Simulation summary

We ran PBEsol on Co2 Ge1 Zn2 (P-3m1, No. 164) (remark: without LO-TO splitting) and found that its highest Γ-point phonon frequency is 296 cm⁻¹.
When Co2FePb (Fm-3m) is calculated with r2SCAN (remark: without LO-TO splitting), the highest Γ-point phonon frequency is 199 cm⁻¹.
When Nb1 Ta1 V1 (P3m1, No. 156) is calculated with PET-OMat-S (machine-learned potential) (remark: without LO-TO splitting), the highest Γ-point phonon frequency is 173 cm⁻¹.
We ran PET-OMAD-S (machine-learned potential) on B1 Lu1 Pt3 (P4mm, No. 99) (remark: without LO-TO splitting) and found that its highest Γ-point phonon frequency is 633 cm⁻¹.
When Ba4SiGeTe4Se4 (Pm) is calculated with MACE-MPA-0 (machine-learned potential) (remark: without LO-TO splitting), the highest Γ-point phonon frequency is 398 cm⁻¹.
We ran PBEsol on Br3 Cl1 Cs1 In1 Rb2 (Pm, No. 6) (remark: without LO-TO splitting) and found that its highest Γ-point phonon frequency is 134 cm⁻¹.
We ran PBEsol on Na2 P2 Th1 (P-3m1, No. 164) (remark: without LO-TO splitting) and found that its highest Γ-point phonon frequency is 259 cm⁻¹.
We ran MACE-MPA-0 (machine-learned potential) on Cu2 Lu1 O2 Sc1 Se2 (P4mm, No. 99) (remark: without LO-TO splitting) and found that its highest Γ-point phonon frequency is 490 cm⁻¹.
When Ir7 Ni1 Ta4 (C2/m, No. 12) is calculated with PBEsol (remark: without LO-TO splitting), the highest Γ-point phonon frequency is 209 cm⁻¹.
We ran rVV10 on Ge2 Se3 (R-3m, No. 166) (remark: without LO-TO splitting) and found that its highest Γ-point phonon frequency is 228 cm⁻¹.
When Co4HfNbSi4 (Cmmm) is calculated with PBEsol (remark: without LO-TO splitting), the highest Γ-point phonon frequency is 550 cm⁻¹.
We ran r2SCAN on Cu1 Ge1 P1 Se1 (R3m, No. 160) (on the lattice of CuGePS) (remark: without LO-TO splitting) and found that its highest Γ-point phonon frequency is 419 cm⁻¹.
We ran BEEF-vdW on Co1 Ti5 (P4/mmm, No. 123) (remark: without LO-TO splitting) and found that its highest Γ-point phonon frequency is 285 cm⁻¹.
As measured, N2 (Pa-3) at ambient pressure has a highest zone-centre phonon of 2328 cm⁻¹ (Raman). When α-nitrogen (N) (at 2 GPa) is calculated with vdW-DF-cx (remark: without LO-TO splitting), the highest Γ-point phonon frequency is 2274 cm⁻¹.
We ran PET-OMat-S (machine-learned potential) on Mo7 Nb1 (P4/mmm, No. 123) (remark: without LO-TO splitting) and found that its highest Γ-point phonon frequency is 257 cm⁻¹.
When Cu1 Ge1 Ta1 (P4/nmm, No. 129) is calculated with SevenNet-l3i5 (machine-learned potential) (remark: without LO-TO splitting), the highest Γ-point phonon frequency is 260 cm⁻¹.
We ran PET-OMAD-S (machine-learned potential) on SrLaAg2P2 (P-3m1) (remark: without LO-TO splitting) and found that its highest Γ-point phonon frequency is 274 cm⁻¹.
When Cs2Rb3LiF6 (C2) is calculated with PET-MAD-S 1.6 (machine-learned potential) (remark: without LO-TO splitting), the highest Γ-point phonon frequency is 409 cm⁻¹.
We ran SevenNet-l3i5 (machine-learned potential) on Cu1 F2 O2 Sr2 (I4/mmm, No. 139) (remark: without LO-TO splitting) and found that its highest Γ-point phonon frequency is 572 cm⁻¹.
When α-TiPt (-2% biaxial strain in the (001) plane) is calculated with MACE-MPA-0 (machine-learned potential) (remark: without LO-TO splitting), the highest Γ-point phonon frequency is 243 cm⁻¹.
When Ge5 Pb4 Si1 (Cm, No. 8) (on the lattice of Sn4SiGe5) is calculated with PBEsol (remark: without LO-TO splitting), the highest Γ-point phonon frequency is 376 cm⁻¹.
When Al3 B1 N4 (P-43m, No. 215) is calculated with HSE06 (remark: without LO-TO splitting), the highest Γ-point phonon frequency is 791 cm⁻¹.
When Hf1 N1 V2 (P4/nmm, No. 129) (on the lattice of HfTa2N) is calculated with r2SCAN (remark: doubtful; without LO-TO splitting), the highest Γ-point phonon frequency is 440 cm⁻¹.
When La1 Mg2 Zn2 (I4/mmm, No. 139) (-3% biaxial strain in the (110) plane, other dimensions held) is calculated with HSE06 (remark: without LO-TO splitting), the highest Γ-point phonon frequency is 291 cm⁻¹.
When Na2CoSnI6 (R3) is calculated with PBEsol (remark: without LO-TO splitting), the highest Γ-point phonon frequency is 143 cm⁻¹.
When Cs2 F4 O1 S1 Te1 (Cm, No. 8) is calculated with r2SCAN (remark: without LO-TO splitting), the highest Γ-point phonon frequency is 811 cm⁻¹.
When Cs3K2AgSb2 (R-3m) is calculated with r2SCAN (remark: without LO-TO splitting), the highest Γ-point phonon frequency is 178 cm⁻¹.
We ran HSE06+D3(BJ) on S2 Se1 Te1 Zr2 (P3m1, No. 156) (remark: without LO-TO splitting) and found that its highest Γ-point phonon frequency is 340 cm⁻¹.
We ran Stillinger-Weber (force field) on Hg3SSe2 (I-4m2) (on the lattice of Cd3SSe2) (remark: without LO-TO splitting) and found that its highest Γ-point phonon frequency is 341 cm⁻¹.
When Bi1 Br6 Fr1 (R-3, No. 148) is calculated with PBEsol (remark: without LO-TO splitting), the highest Γ-point phonon frequency is 151 cm⁻¹.
We ran SevenNet-0 (machine-learned potential) on Ag2 Li1 Mg4 (R-3m, No. 166) (remark: without LO-TO splitting) and found that its highest Γ-point phonon frequency is 271 cm⁻¹.
When LaY2NC2 (P-3m1) (+1% biaxial strain in the (0001) plane) is calculated with PBEsol (remark: without LO-TO splitting), the highest Γ-point phonon frequency is 452 cm⁻¹.